{"compound": "stannic sulfide", "space_group": "R3̄m, #166", "method": "rVV10", "remark": "without LO-TO splitting", "highest optical phonon frequency at Γ [cm⁻¹]": 316, "observed": "SnS2 (P-3m1): highest zone-centre phonon 339 cm⁻¹ (single crystal, room-temperature far-infrared reflectivity)"}
{"compound": "ordered CdI₀.₅Cl₁.₅", "space_group": "Cm, #8", "method": "rVV10", "remark": "without LO-TO splitting", "highest optical phonon frequency at Γ [cm⁻¹]": 214}
{"compound": "Cl4 In1 K2 Rb1", "space_group": "P2/m, #10", "method": "PET-OMat-S (machine-learned potential)", "remark": "without LO-TO splitting", "highest optical phonon frequency at Γ [cm⁻¹]": 142}
{"compound": "AgIn2PSe2", "space_group": "I-4m2", "system": "-1% biaxial strain in the (001) plane", "method": "PET-MAD-S 1.6 (machine-learned potential)", "remark": "without LO-TO splitting", "highest optical phonon frequency at Γ [cm⁻¹]": 315}